DFT results

formula  symmetry  case  method  volume [Å³ per atom]  lab value
Ir3Ni2  C2/m, No. 12  -  PET-OMat-S (machine-learned potential)  13  -
Ba3Mg2As4  C2/m, No. 12  -  GAM  31  -
Rb2SeSO5  P1, No. 1  -  r2SCAN+rVV10  20  -
HfNbIr4Zn2  P4/mmm, No. 123  -  r²SCAN  15  -
half-Heusler MgPtSb  F-43m  -0.5% biaxial strain in the (110) plane  r²SCAN  21  -
HfPt2Ga  P6_3/mmc, No. 194  -  r²SCAN  17  -
HgMg3Te4  Amm2  -  GGA-PBEsol  34  -
ordered BaSe0.5Te0.5  R-3m, No. 166  -  LDA  37  -
YGaO3  R-3c, No. 167  -  HSE06  11  -
Cs4H4S2TeSe  Cm, No. 8  -  r²SCAN  35  -
BSi2P  I-42d  at 4 GPa  PBEsol+D3  15  -
NiTi  P21/m  -1% uniaxial strain along [100]  r²SCAN  13  unstrained NiTi (P21/m): volume 13.70 Å³/atom (diffraction)